DFT results

Formula	Space group	Case	Functional	Remark	VBM depth below vacuum [eV]	expt.
GaSe	P-6m2	sheet, 2 layers	HSE06@PBE	-	5.86	GaSe (P-6m2): ionisation energy = 5.4 eV (ultraviolet photoemission in ultrahigh vacuum)
trigonal CdZn<sub>2</sub>Mg<sub>3</sub>O<sub>6</sub> (10-10)	No. 157	5.0 Å film	PBEsol	-	5.96	-
Hf2S3Se	Cm	sheet, 2 layers	r2SCAN+rVV10	-	6.24	-
trigonal CSi<sub>3</sub> (11-20)	No. 156	6.7 Å film	PBEsol	-	4.74	-
trigonal Zn<sub>2</sub>BeS<sub>2</sub>Se (11-20)	No. 156	3.7 Å film	PBEsol	-	6.24	-
SnGeS2	Pmc21	sheet, 4 layers	PBE	doubtful	3.58	-
thortveitite-type Mg<sub>2</sub>As<sub>2</sub>O<sub>7</sub> (110)	-	15.5 Å film	PBEsol	-	7.61	-
wurtzite ZnS (11-20)	-	3.8 Å film	HSE06@PBE	-	7.16	ZnS (phase not stated): ionisation energy = 7.5 eV